Computed values

Compound  Symmetry  System  Method  Calculated band gap [eV]  observed
Cr2NbSe5S  Cm, No. 8  uniaxial strain ε = -0.5% along [010]  HSE06  0.00  -
C6H5FN2S2  P2_1/c, No. 14  -  MVS  3.06  -
SrB2S4  R-3  +3% biaxial strain in the (0001) plane, other dimensions held  AM05  3.00  -
AgRbCs2F6  Fm-3m, No. 225  -  LDA (VWN)  0.00  -
Cr2SrO5  P2_1/m, No. 11  -  HSE06  2.65  -
GaInZnSe3Te  P1, No. 1  uniaxial strain ε = -2.4% along [100]  HLE17  1.57  -
TiCuPd  P6/mmm  -  r²SCAN  0.00  -
AlGa5P4Sb2  Pmm2, No. 25  -  PBE0  1.65  -
pyrite-type silicon diphosphide  Pa-3, No. 205  -  HSE06  0.00  SiP2 (Pnma): optical gap = 2.06 eV (5.5 K, A-exciton photoluminescence)
SrPbMo2O8  I-4  -0.8% uniaxial strain along [001]  HSE06  4.35  -
Co2Sc  Fd-3m, No. 227  keeping the UCo2 lattice  LDA  0.00  unstrained Co2Sc (MgCu2 type, Fd-3m): band gap = 0 eV (a metal, no gap)
phosphorus trioxide  P2_1/m, No. 11  -  MN12-SX  4.96  -
PbSrK2Ge2O7  P3, No. 143  -  MN12-SX  4.53  -
HgCsN3O6  R3, No. 146  -1.5% equibiaxial strain in (0001)  rSCAN  1.38  -
VMo3S2Se6  P3m1, No. 156  keeping the Hf3VS2Se6 lattice  PBEsol+DMFT  0.00  -
GaAlNi6Si4  P6/mmm, No. 191  -  HSE06  0.00  -